Calculated properties

* YAl₂Si₂ [P-3m1, #164]: PW91 density of states within about 0.2 eV of the Fermi level 0.333 states/eV per atom
* PtIrNiAl [R3m, #160]: optB88-vdW volume 14.1 Å³/atom
* Ga₂Al₂NSb₃ [P-4m2, #115]: GGA-PBEsol volume 23.7 Å³/atom
* Nb₂C [Fd-3m, #227]: GGA-PBEsol density of states within about 0.4 eV of the Fermi level 0.721 states/eV per atom
* Mo₂CSi [R-3m, #166]: GGA-PBEsol density of states within about 0.2 eV of the Fermi level 0.728 states/eV per atom, mean Fermi velocity 4.113 10⁵ m/s
* Ni2PCl [P-4m2], +0.8% biaxial strain in the (110) plane: PET-OMat-S (machine-learned potential) volume 15.7 Å³/atom
* TlAg3Se2 [C2/m], -1.6% biaxial strain in the (001) plane: GGA-PBE energy relative to the unstrained cell 1.831 meV/atom, mean in-plane stress, positive in tension -0.746 GPa
* AgCo₂Ni [P4mm, #99]: PET-OMat-S (machine-learned potential) elastic constant C44 83.11 GPa, Poisson's ratio (Hill average) 0.325, longitudinal speed of sound in a polycrystal 4.914 km/s, transverse speed of sound in a polycrystal 2.503 km/s, elastic Debye temperature 359.2 K
* ZrSi5N8 [R-3m]: GFN1-xTB (tight binding) volume 9.5 Å³/atom
* GeSi3 [Pmn21], +0.75% biaxial strain in the (001) plane: GGA-PBEsol lattice constant a 3.911 Å, lattice constant b 7.825 Å, lattice constant c 5.445 Å, density 3.127 g/cm³, mean distance to the nearest neighbour 2.368 Å, shortest distance from Ge to its first shell of neighbours 2.397 Å
* anhydrite (CaSO4) [Cmcm], +0.8% uniaxial strain along [100]: GGA-PBEsol volume 12.7 Å³/atom [expt.: unstrained CaSO4 (Cmcm): volume 12.73 Å³/atom (diffraction)]
* GeC, 2D form, uniaxial strain of +1.6% parallel to the shortest primitive vector: GGA-PBEsol ionization potential 4.94 eV